Calculated properties

rev-vdW-DF2 run on IrSF [P3m1], sheet, 2 layers (remark: doubtful) finished: electron affinity = 4.04 eV
r2SCAN meta-GGA run on antifluorite dimagnesium carbide, Nb_Mg defect, sublattice concentration 1/32 finished: substitution energy = 2.00 eV
r2SCAN meta-GGA run on orthorhombic GeRuZr [Pnma, #62] (remark: doubtful: the average over energy may be far from the value at the Fermi level itself, and can even change the other way) finished: density of states within about 0.4 eV of the Fermi level = 0.414 states/eV per atom
GGA-PBEsol run on monoclinic AlGaPt2Sr2 [C2/c, #15], Va_Ga^{0} defect, 24-atom supercell, elemental reference states finished: defect formation energy = 1.62 eV
GGA-PBEsol run on TiPo [P63/mmc], Hf substituting for Ti, 5.56% Hf (remark: doubtful: the cells may differ in a second way, such as a distortion that only some of them made, so their differences needn't come from the stated change) finished: lattice constant a = 3.735 Å, lattice constant c = 7.531 Å, mean distance from the doped site to its 6 nearest neighbours = 2.994 Å, change in volume per atom = 0.860 %
DFT-LDA run on monoclinic IrRuY4 [C2/c, #15], Va_Ru^{0} defect, 24-atom supercell, elemental reference states (remark: doubtful: it includes the strain energy of another functional's geometry) finished: defect formation energy = 1.94 eV
r2SCAN meta-GGA run on cubic MnMoV2(110) [Fm-3m, #225], thickness t = 4.2 Å finished: surface energy = 2.95 J/m²
DFT-LDA run on hexagonal cobalt (Co) [P6/mmm, #191] finished: volume = 10.2 Å³ per atom [measured: Co (Fm-3m): volume 11.17 Å³/atom (diffraction)]
GGA-PBEsol run on tetragonal AuLi2Sn2(001) [I41/amd, #141], thickness t = 4.9 Å finished: surface energy = 0.89 J/m²
HSE03+SOC run on tetragonal BaPdSb2Zn(110) [P4/nmm, #129], thickness t = 7.1 Å finished: work function = 3.86 eV
DFT-LDA run on tetragonal HfMoSi4 [P4/mmm, #123] (remark: doubtful: it includes the strain energy of another functional's geometry) finished: energy of formation = -0.50 eV per atom
GGA-PBEsol run on rhombohedral Ba2BiO6Ta [R-3, #148], Ga_Ta defect, sublattice concentration 1/4 finished: substitution energy = 6.35 eV